Calculated properties

* ordered IrNiSi<sub>0.5</sub>Ge<sub>1.5</sub> (space group Pm, monoclinic), external pressure of 16 GPa: PBEsol volume per atom 13 Å³ per atom
* RuCuAl<sub>2</sub> (space group P4/mmm, tetragonal): PBEsol volume per atom 13 Å³ per atom
* 2H-SiC (space group P6<sub>3</sub>mc, hexagonal), +3% (0001) biaxial strain: EDIP (force field) volume per atom 11 Å³ per atom [measured: unstrained SiC (P63mc): volume 10.34 Å³/atom (diffraction)]
* Nd2Fe3Ni9As7 (space group P-6): PBE volume per atom 14 Å³ per atom
* Ba2TiNbO6 (space group P4/mmm): PBEsol volume per atom 13 Å³ per atom
* AgGaSeS (space group I2<sub>1</sub>2<sub>1</sub>2<sub>1</sub>, orthorhombic): PET-MAD-S 1.6 (machine-learned potential) volume per atom 23 Å³ per atom
* MnTe (space group P6<sub>3</sub>/mmc, hexagonal), external pressure of 2 GPa: PBEsol volume per atom 20 Å³ per atom [measured: MnTe (P63/mmc) at ambient pressure: volume 25.20 Å³/atom (diffraction)]
* MoPdGe (space group P4/nmm, tetragonal): rSCAN volume per atom 16 Å³ per atom
* wurtzite CdSe, +1.6% (0001) biaxial strain: PBEsol volume per atom 29 Å³ per atom [measured: unstrained CdSe (P63mc): volume 28.05 Å³/atom (diffraction)]
* Sr<sub>2</sub>PbO<sub>4</sub> (space group I4/mmm, tetragonal), external pressure of 4 GPa: PBE volume per atom 16 Å³ per atom [measured: Sr2PbO4 (Pbam) at ambient pressure: volume 15.47 Å³/atom (diffraction)]
* ordered Hf<sub>0.25</sub>Zr<sub>0.25</sub>Ti<sub>0.5</sub>N (space group Cmmm, orthorhombic): PET-OMAD-S (machine-learned potential) volume per atom 11 Å³ per atom
* H (space group P63/mmc): PET-MAD-S 1.6+D3(BJ) (machine-learned potential) volume per atom 13 Å³ per atom
* SnSi<sub>5</sub>C<sub>6</sub> (space group Cm, monoclinic), -2.4% (001) biaxial strain: PBEsol volume per atom 11 Å³ per atom
* Ti<sub>2</sub>CN (space group R-3m, rhombohedral), +3% uniaxial deformation along [1-100]: PET-MAD-S 1.6 (machine-learned potential) volume per atom 10 Å³ per atom
* D019 Ti<sub>3</sub>Ga: r2SCAN volume per atom 16 Å³ per atom [measured: volume 16.54 Å³/atom (diffraction)]
* TaAl (space group P-6m2, hexagonal): PBEsol volume per atom 17 Å³ per atom